Simulation summary

Compound  Symmetry  System  Functional  Result  lab value
Fe<sub>3</sub>CoPd<sub>4</sub>Ni<sub>4</sub>  Pmm2, no. 25  (001) in-plane biaxial strain of +1.6%  DFT (PBEsol)  unit-cell edge length a 3.681 Å; unit-cell edge length b 3.690 Å; unit-cell parameter c 10.90 Å; D<sub>calc</sub> 9.951 g cm⁻³; avg. NN distance r<sub>NN</sub> 2.555 Å; shortest center-to-vertex distance in the Co coordination polyhedron 2.544 Å  -
A-type Y2O3  P-3m1  +2% biaxial strain in the (11-20) plane  DFT (PBEsol)  E<sub>strain</sub> 6.326 meV per atom; mean biaxial stress (tension positive) 3.937 GPa  -
2H-indium arsenide  -  -  GFN1-xTB (tight binding)  shear modulus (VRH average) 14.69 GPa; polycrystalline Young's modulus (Hill) 40.35 GPa; c<sub>11</sub> 73.50 GPa; c<sub>12</sub> 44.43 GPa; c<sub>13</sub> 37.92 GPa; c<sub>33</sub> 91.01 GPa  InAs (F-43m): shear modulus 28 GPa, Young's modulus 76 GPa (polycrystal)
Zr<sub>2</sub>N<sub>2</sub>O  I4/mmm, no. 139  -  SevenNet-l3i5 (machine-learned potential)  incompressibility 142 GPa  -
iron(II) sulfide  -  two-dimensional structure, uniaxial ΔL/L<sub>0</sub> = +1.5% along the in-plane direction orthogonal to a shortest lattice vector  SevenNet-l3i5 (machine-learned potential)  E<sub>strain</sub> 1.594 meV per atom; uniaxial membrane stress (negative in compression) 1.086 N/m  -
Ti4InAlN2  P-6m2  -  DFT (PBE)  formation energy from the elements -1.13 eV per atom  -
KTcO4  I41/a  at 3 GPa  DFT (PBEsol)  average electron effective mass 2.46 m_0  -
tetragonal scheelite BiVO4  I41/a  -  DFT (PBE)  V/N 13.1 Å³ per atom  BiVO4 (Pbcn): volume 13.44 Å³/atom (diffraction)
Cu6Hg3As4S12  R3  -  DFT (PBE)  V/N 21.3 Å³ per atom  volume 20.31 Å³/atom (diffraction)
chalcopyrite AGSe  -  (001) in-plane biaxial strain of -3.6%  DFT (PBEsol)  unit-cell edge length a 5.703 Å; unit-cell parameter c 11.68 Å; D<sub>calc</sub> 5.868 g cm⁻³; avg. NN distance r<sub>NN</sub> 2.454 Å; shortest center-to-vertex distance in the Ga coordination polyhedron 2.417 Å; first-shell Ga bond distance (max.) 2.417 Å  unstrained AgGaSe2 (I-42d): density 5.71 g/cm³ (single crystal); unstrained AgGaSe2 (chalcopyrite, I-42d): a = 5.985, c = 10.9 Å (298 K)
HgZn<sub>3</sub>S<sub>2</sub>Te<sub>2</sub>  P3m1, no. 156  -  PET-MAD-S 1.6 (machine-learned potential)  lowest ω<sub>opt</sub>(Γ) (< 0 if imaginary) 18.51 cm-1  -
Si  Ia-3  +1% biaxial strain in the (001) plane  DFT-LDA  V/N 18.1 Å³ per atom  unstrained Si (Ia-3): volume 18.26 Å³/atom (diffraction)
TmVO4  I41/amd  -  PBE+U  unit-cell edge length a 7.120 Å; unit-cell parameter c 6.303 Å  a = 7.014, c = 6.223 Å (tetragonal)
hexagonal manganese antimonide  -  -  DFT (PBE)  magnetic moment 1.56 μB per atom  saturation moment per atom 1.75 μB
GeSi<sub>2</sub>  Imm2, no. 44  -  DFT-LDA  V/N 20.5 Å³ per atom  -
HgZnS<sub>2</sub>  R3m, no. 160  -  DFT (PBE)  formation energy from the elements -0.43 eV per atom  -
MgCdTe<sub>2</sub>  P3m1, no. 156  uniaxial [11-20] strain of +1.5%  PET-MAD-S 1.6 (machine-learned potential)  E<sub>strain</sub> 0.908 meV per atom; uniaxial stress (tension positive) 0.550 GPa  -
HfZr5N6  C2/m  +0.75% biaxial strain in the (010) plane  DFT (PBEsol)  V/N 11.8 Å³ per atom  -
arsenic selenide  -  two-dimensional structure, uniaxial Δa/a<sub>0</sub> = +1.2%, with a the shortest lattice vector  DFT (PBEsol)  ionization potential (IP) 5.20 eV  -
tetragonal rutile tin dioxide  -  uniaxial [001] strain of +2%  HSE06@PBE  computed band gap 2.58 eV  unstrained SnO2 (P42/mnm): band gap 3.54 eV
GaTe  -  sheet, +1.5% biaxial strain in its plane  DFT-LDA  lowest ω<sub>opt</sub>(Γ) (< 0 if imaginary) 44.91 cm-1  -
Li<sub>2</sub>VO<sub>3</sub>  Cc, no. 9  -  r2SCAN meta-GGA  magnetic moment 0.17 μB per atom  -
BaAl<sub>2</sub>HfO<sub>6</sub>  P4/mmm, no. 123  -  PET-OMat-S (machine-learned potential)  V/N 10.7 Å³ per atom  -
LaCo2As2  I4/mmm  on the lattice of LaPd2As2  DFT (PBEsol)  D(E) averaged from about 0.2 eV below to about 0.2 eV above E<sub>F</sub> 0.684 states/eV per atom; spin polarisation in the vicinity of the Fermi level -14.65 %; largest on-site spin moment 0.979 μB  -